Experiment gives unstrained Si (diamond, Fd-3m) a smallest direct gap of 3.4 eV (approximate). According to QSGW, lonsdaleite silicon (under biaxial strain of +2% in the (11-20) plane, other dimensions fixed) has a calculated Eg^dir of 1.721 eV. At the HISS+SOC level, Sc2GaN3 (space group Cmcm) shows a calculated Eg^dir of 2.485 eV. At the r2SCAN+SOC level, B3RbS5 (space group P1) shows a calculated Eg^dir of 2.907 eV. According to LDA+SOC, AcBLi2SSe3 (space group Cm) has a calculated Eg^dir of 1.366 eV. According to DFT-HSE06, K2InGaS4 (space group I-4) has a calculated Eg^dir of 3.316 eV and a directionally averaged hole effective mass (harmonic mean) of 0.855 m₀. At the DFT-HSE06 level, ordered SnS1.75Te0.25 (space group R3m) shows a calculated Eg^dir of 1.176 eV, a directionally averaged hole effective mass (harmonic mean) of 0.829 m₀, a Hill-averaged shear modulus GH of 26.65 GPa, a VRH Young's modulus of 66.08 GPa, a c11 of 78.08 GPa and a c12 of 23.07 GPa. According to DD-RSH-CAM, Al4CO4 (space group Cmc21) has a calculated Eg^dir of 6.814 eV. At the DD-PBE0 level, CsHIRb3Te (space group Imm2) ([100], [010] shear strain component = +3%) shows a calculated Eg^dir of 3.899 eV. Experimentally, Zn2SbN3 (alloy, P63mc) has a band gap of 1.55 eV (film, 4.25 K, near-band-edge photoluminescence). At the M08-HX level, zinc antimony nitride (space group Cmc21) (in the unit cell of Zn2PN3) shows a calculated Eg^dir of 5.559 eV. According to mBEEF, half-Heusler GePtTi ((110)-plane biaxial strain: +3%) has a calculated Eg^dir of 1.604 eV. At the DFT-HSE06 level, wolframite-type ScTaO4 (space group P2/c) (-2% uniaxial strain along [100]) shows a calculated Eg^dir of 5.719 eV. At the DFT-HSE06 level, O6SSnSr (space group P312) shows a calculated Eg^dir of 4.834 eV. At the DFT-HSE06 level, Br4Cl2Rb2Zr (space group C2/m) shows a calculated Eg^dir of 4.060 eV. Experimentally, SiO2 (P42/mnm) has an optical gap of 8.75 eV (single crystal, 290 K, optical absorption threshold). At the LDA+U level, α-quartz silica (space group P3221) shows a calculated Eg^dir of 6.265 eV. At the HISS level, As2BiCd2SbSn2 (space group C2) (P = 2 GPa) shows a calculated Eg^dir of 0.362 eV. As measured, WS2 (P63/mmc) has a smallest direct gap of 1.97 eV (roughly, as the A exciton's energy, at an unstated temperature, by spectroscopic ellipsometry, on exfoliated multilayer flakes). At the TASK level, tungstenite (tungsten disulfide) (space group P63/mmc) (ε_[11-20] = +1.5%, uniaxial) shows a calculated Eg^dir of 1.917 eV.